Calculated properties

Crystal  Space group  Functional  Remark  Volume [Å³ per atom]  experiment
chalcopyrite MgSnAs2  -  PBE  -  28.6  -
orthorhombic GeWO5  Pmc2_1  SevenNet-0 (machine-learned potential)  -  14.9  -
half-Heusler NbCoSn  -  PBEsol  -  17.0  volume 17.53 Å³/atom (diffraction)
orthorhombic SnPbGeSiO8  Pmmm  PBEsol  -  11.0  -
tetragonal TiCu2Al  P4mm  EAM (force field)  doubtful: it relaxed to a cell whose proportions differ from the given one's by over 8%  14.7  TiCu2Al (Fm-3m): volume 13.66 Å³/atom (diffraction)
monoclinic SnSi5Ge5C  Pm  r2SCAN  -  20.3  -
orthorhombic PdAuSn8  C222  PBE  -  25.5  -
FeRu3Zn2Ge2  I4mm  PET-OMat-S (machine-learned potential)  -  13.7  -